{"formula": "tetragonal carbon bisulfide", "sg": "P42/mnm, no. 136", "case": "at 1 gigapascals", "xc": "MGGAC", "remark": "doubtful", "harmonic mean of the directional hole effective masses [mₑ]": 0.917}
{"formula": "anticotunnite dilithium oxide", "case": "-1.5% axial strain in the [001] direction", "xc": "r2SCAN meta-GGA", "harmonic mean of the directional hole effective masses [mₑ]": 1.567}
{"formula": "SnO", "sg": "Pmn21", "xc": "rev-vdW-DF2", "harmonic mean of the directional hole effective masses [mₑ]": 0.889}
{"formula": "CSe2", "sg": "P42/mnm", "case": "at 2 GPa", "xc": "LDA+SOC", "remark": "doubtful", "harmonic mean of the directional hole effective masses [mₑ]": 0.567}
{"formula": "hexagonal silicon(IV) oxide", "sg": "P6322, no. 182", "case": "-0.8% axial strain in the [0001] direction", "xc": "r2SCAN meta-GGA", "harmonic mean of the directional hole effective masses [mₑ]": 1.660, "strain energy Es [meV atom⁻¹]": 0.750, "σ (uniaxial, tension positive) [GPa]": -1.838}
{"formula": "rhombohedral Al3In2AsP4", "sg": "R3m, no. 160", "case": "ε_biax = -0.8% in the (0001) plane", "xc": "DFT (PBEsol)", "harmonic mean of the directional hole effective masses [mₑ]": 0.255, "strain energy Es [meV atom⁻¹]": 1.450, "mean in-plane stress (negative in compression) [GPa]": -1.286}
{"formula": "BeHgSnSe4", "sg": "I-4", "xc": "DFT (PBEsol)", "harmonic mean of the directional hole effective masses [mₑ]": 0.177, "shear modulus (VRH average) [GPa]": 18.95, "Hill-averaged Young's modulus [GPa]": 48.77, "C11 [GPa]": 53.56, "C12 [GPa]": 24.76}
{"formula": "Cs2AuH5", "sg": "I4mm", "case": "-1% biaxial strain in the (001) plane", "xc": "TASK", "harmonic mean of the directional hole effective masses [mₑ]": 1.941}
{"formula": "cubic YPS", "sg": "Fd-3m, no. 227", "case": "-1% axial strain in the [110] direction", "xc": "mTASK", "remark": "doubtful", "harmonic mean of the directional hole effective masses [mₑ]": 1.566}
{"formula": "monoclinic BiInSb2S3Te3", "sg": "Cm, no. 8", "case": "Cm ordering, 100% unlike pairs", "xc": "vdW-DF3-opt1", "harmonic mean of the directional hole effective masses [mₑ]": 0.305}
{"formula": "rhombohedral VS2H", "sg": "R3m, no. 160", "case": "+3% axial strain in the [1-100] direction", "xc": "r²SCAN-L", "harmonic mean of the directional hole effective masses [mₑ]": 1.522}
{"formula": "orthorhombic sulfurous anhydride", "sg": "Aea2, no. 41", "xc": "EV93", "harmonic mean of the directional hole effective masses [mₑ]": 2.368}
{"formula": "orthorhombic GaAlS2Te", "sg": "Pmm2, no. 25", "case": "[100], [001] shear strain component = +3%", "xc": "r2SCAN meta-GGA", "harmonic mean of the directional hole effective masses [mₑ]": 1.963, "strain energy Es [meV atom⁻¹]": 1.750, "shearing stress (τ) [GPa]": 0.729}
{"formula": "monoclinic zinc antimonate", "sg": "C2/m, no. 12", "xc": "DFT (PBEsol)", "remark": "doubtful", "harmonic mean of the directional hole effective masses [mₑ]": 1.448}
{"formula": "C3H12AlN", "sg": "R3m", "case": "at 3 GPa", "xc": "rVV10", "remark": "doubtful", "harmonic mean of the directional hole effective masses [mₑ]": 2.160}
{"formula": "orthorhombic LuSeCl", "sg": "Pmmn, no. 59", "xc": "vdW-DF-C09", "remark": "doubtful", "harmonic mean of the directional hole effective masses [mₑ]": 0.570}
{"formula": "Sn4Se3Te", "case": "sheet, +1.5% biaxial strain in its plane", "xc": "r2SCAN meta-GGA", "harmonic mean of the directional hole effective masses [mₑ]": 0.281, "strain energy Es [meV atom⁻¹]": 2.868, "mean normal membrane stress (tension positive) [N/m]": 0.617}
{"formula": "ZrSi4C5", "sg": "R3m", "xc": "LAK", "harmonic mean of the directional hole effective masses [mₑ]": 0.373}
{"formula": "chalcopyrite CuGaTe2", "sg": "I-42d", "case": "-1.5% uniaxial strain along [100]", "xc": "optB88-vdW", "harmonic mean of the directional hole effective masses [mₑ]": 0.110, "measured": "CuGaTe2 (I-42d): hole mass = 0.65 m_e (powder, doped, 300 K, density-of-states mass from measured Seebeck and Hall data)"}
{"formula": "dimorphite (As4S3)", "sg": "Pnma", "case": "at 1.5 GPa", "xc": "rev-vdW-DF2", "harmonic mean of the directional hole effective masses [mₑ]": 0.488}
{"formula": "cubic VGaBa2O6", "sg": "Fm-3m, no. 225", "xc": "r2SCAN meta-GGA", "remark": "doubtful", "harmonic mean of the directional hole effective masses [mₑ]": 1.361}
{"formula": "BaSr3Zr4O12", "sg": "P-42m", "xc": "DFT (PBEsol)", "remark": "doubtful", "harmonic mean of the directional hole effective masses [mₑ]": 3.593}
{"formula": "trigonal Zn2Mg4Ba3Sb6", "sg": "P31m, no. 157", "xc": "DFT (PBEsol)", "harmonic mean of the directional hole effective masses [mₑ]": 0.175}
{"formula": "tetragonal barium lithium orthosilicate", "sg": "I-42m, no. 121", "case": "ε_biax = +1% in the (100) plane", "xc": "DFT (PBEsol)", "remark": "doubtful", "harmonic mean of the directional hole effective masses [mₑ]": 1.204}